Computed values

With PET-OMat-S (machine-learned potential), we obtain for YPt2B2C (I4/mmm) (remark: without LO-TO splitting) a highest phonon wavenumber at q = 0 (without LO–TO splitting) of 1332 1/cm.
Calculations on B20-type manganese monogermanide with HSE12s yield a N(E) within ~0.2 eV of E$_{F}$ of 0.470 states/eV per atom, a spin polarization around the Fermi energy of -40.96 % and a highest spin magnetic moment among all atomic sites of 3.584 Bohr magnetons. When MnGe (P213) is measured, the ordered moment is 1.83 μB (B20 cubic, for Mn, 10 K, neutron powder diffraction).
Calculations on 3R-tantalum(IV) selenide (R3m) (at a pressure of 2 GPa) with HISS yield a N(E) within ~0.2 eV of E$_{F}$ of 0.611 states/eV per atom and a mean carrier speed at the Fermi energy of 3.479 10⁵ m/s.
With PBEsol, we obtain for rhombohedral CsBiS$_{2}$ (R3m) (lattice fixed to that of RbBiS$_{2}$) a calculated minimum direct band gap of 1.326 eV. Measurements on unstrained CsBiS2 (β, CsSbS2 type, P21/c) find a band gap of 1.43 eV.
Calculations on tetragonal Ni$_{2}$CuSb (P4/mmm) with r2SCAN yield a calculated E$_{gap}$ of 0.00 eV.
Calculations on orthorhombic V$_{2}$MoO$_{8}$ (Cmm2) (+0.75% uniaxial deformation along [100]) with TASK yield a hole effective mass m$_{h}$* harmonically averaged over directions of 1.976 m_0.
Calculations on CsNdO2 (R-3m) with SevenNet-l3i5 (machine-learned potential) (remark: without LO-TO splitting) yield a highest phonon wavenumber at q = 0 (without LO–TO splitting) of 416 1/cm.
With PBEsol, we obtain for Ba2UMgS6 (Fm-3m) a ρ of 4.896 g cm⁻³, an average nearest-neighbor distance of 2.693 angstrom, an a of 9.965 angstrom and an average nearest-neighbor distance at the 6-coordinate Mg site of 2.483 angstrom.
Calculations on tetragonal SrTlAlSe$_{4}$ (P4/nbm) with SG4 (remark: doubtful: the gap is so narrow that the bands may be inverted) yield a hole effective mass m$_{h}$* harmonically averaged over directions of 0.982 m_0.
With PBEsol, we obtain for BaPt3Cu2 (P6/mmm) a B$_{0}$ of 147 GPa.
With r2SCAN, we obtain for tetragonal Rh$_{5}$AgP (P4/mmm) (lattice fixed to that of Pd$_{5}$AgP) an average nearest-neighbor distance of 2.511 angstrom and a Rh-site bond distance averaged over the first neighbor shell of 2.664 angstrom.
Calculations on Zr2GaSe4 (P2/m) with MACE-MPA-0 (machine-learned potential) yield a lowest zone-center optical phonon frequency (negative if imaginary) of -40.25 1/cm.
Calculations on BeHg3SeTe3 (Amm2) (at 3 GPa) with HSE06 yield an onset energy of strong light absorption (abs. coeff. 10/μm) of 2.210 eV, a reflectance at 589 nm of 30.96 %, a 589 nm refractive index of 3.461, an imaginary refractive index (589 nm) of 0.391, a 193 nm refractive index of 1.966 and an imaginary refractive index (193 nm) of 1.909.
Calculations on trigonal Hg$_{3}$Zn$_{5}$S$_{5}$Se$_{3}$ (P3m1) ((0001)-plane biaxial strain: -0.5%) with Stillinger-Weber (force field) yield a mean atomic volume of 22.6 A^3/atom.
With r2SCAN, we obtain for TiNb2Ru4Al (R-3m) (+2% biaxial strain in the (0001) plane) a mean atomic volume of 15.2 A^3/atom.
Calculations on AgInOS (P21/c) with HSE03 yield an onset energy of strong light absorption (abs. coeff. 10/μm) of 2.857 eV, a reflectance at 589 nm of 21.42 %, a 589 nm refractive index of 2.681, an imaginary refractive index (589 nm) of 0.314, a 193 nm refractive index of 1.886 and an imaginary refractive index (193 nm) of 1.531.
With r2SCAN, we obtain for monoclinic Ba2UP2O10 (C2/m) (+2.25% biaxial strain in the (100) plane) an elastic strain energy of 4.094 meV atom⁻¹ and an average in-plane normal stress (+ tensile, − compressive) of 1.793 GPa.
Calculations on MgLa3O (Pmmm) with optB86b-vdW yield a calculated E$_{gap}$ of 0.00 eV.
With MACE-MPA-0 (machine-learned potential), we obtain for Fe5In (Cmmm) a ΔE$_{f}$ of 0.16 eV per atom.
Calculations on monoclinic KLiZnO$_{2}$ (C2/m) (+2.4% uniaxial deformation along [001]) with r2SCAN yield a mean atomic volume of 12.9 A^3/atom.
With MVS, we obtain for tetragonal Mn$_{5}$Pt$_{4}$Au (P4/mmm) (ferromagnetic) a N(E) within ~0.4 eV of E$_{F}$ of 0.293 states/eV per atom, a spin polarization around the Fermi energy of -13.81 % and a highest spin magnetic moment among all atomic sites of 4.153 Bohr magnetons.
With HSE06, we obtain for SnGa4Te7 (Pc) a calculated minimum direct band gap of 1.789 eV and a hole effective mass m$_{h}$* harmonically averaged over directions of 0.478 m_0.
With PBEsol+SOC, we obtain for rhombohedral VZr$_{2}$S$_{3}$Se$_{3}$ (R3) a N(E) within ~0.2 eV of E$_{F}$ of 0.524 states/eV per atom, a highest spin magnetic moment among all atomic sites of 1.131 Bohr magnetons and a largest orbital moment magnitude on any atom of 0.024 Bohr magnetons.
Calculations on K2GeBr6 (I4/m) with MS-B86bl yield a mean atomic volume of 36.3 A^3/atom.